Calculations on Bi$_{2}$Pd [C2/m, No. 12] with MS-B86bl yield a volume of 25 Å3/atom. In the lab, Bi2Pd (I4/mmm) shows a volume of 24.46 Å³/atom (diffraction). Calculations on GaAl5P3As3 [Pmm2] with r2SCAN yield a bulk elastic modulus of 83 GPa. With HSE06, we obtain for Cs3CuF6 [P-1] a min. optical phonon freq. at Γ (imag. as negative) of 28.26 cm^-1. Calculations on wurtzite-kesterite silver zinc tin sulfide ((001) plane strained biaxially by -0.75%) with PET-MAD-S 1.6 (machine-learned potential) yield a volume of 23 Å3/atom. With HSEsol, we obtain for anti-B-sesquioxide-type magnesium nitride [C2/m, No. 12] a computed smallest valence-to-conduction band gap at the same k-point of 2.777 eV. In experiments on Mg3N2 (anti-bixbyite, Ia-3), the band gap is 2.8 eV. Calculations on Sc2In2BN5 [R3m] with r2SCAN yield a min. optical phonon freq. at Γ (imag. as negative) of -578.9 cm^-1. With PBEsol, we obtain for La6As3PSe2 [C2] a volume of 28 Å3/atom. With r2SCAN+D4, we obtain for wurtz-stannite Ag$_{2}$CdSiS$_{4}$ a hole eff. mass (directional harmonic avg.) of 0.892 m₀. Calculations on Au$_{2}$In$_{3}$Sb [R3m, No. 160] with r2SCAN yield a volume of 24 Å3/atom. With HSE06+D3(BJ), we obtain for C$_{2}$HgN$_{2}$ [I$\bar{4}$2d, No. 122] (pressurized to 1.5 GPa) a volume of 18 Å3/atom. Measurements on C2HgN2 (I-42d) at ambient pressure find a volume of 20.90 Å³/atom (diffraction). With PBEsol, we obtain for strontium metaborate [Cccm, No. 66] (keeping the CaB$_{2}$O$_{4}$ lattice) (remark: without LO-TO splitting) a highest-frequency Γ mode without LO–TO splitting of 1256 cm^-1. Calculations on Mo$_{2}$Ru$_{3}$Cu$_{2}$Rh [Amm2, No. 38] with PET-OMat-S (machine-learned potential) yield a volume of 14 Å3/atom. Calculations on Ca$_{2}$IrZn$_{6}$ [P$\bar{3}$m1, No. 164] with HSE06 yield a volume of 18 Å3/atom. Calculations on BeHg$_{3}$TeS$_{3}$ [R3m, No. 160] with optB88-vdW (remark: doubtful: the gap is so narrow that the bands may be inverted) yield a hole eff. mass (directional harmonic avg.) of 0.868 m₀. With r2SCAN+SOC, we obtain for GeSi$_{5}$C$_{2}$ [Pmm2, No. 25] (ε_[100] = +2.4%, uniaxial) a computed E$_{g}$ of 0.0 eV. Calculations on BaSnN2 [P4/nmm] with PBEsol (remark: without LO-TO splitting) yield a highest-frequency Γ mode without LO–TO splitting of 631 cm^-1.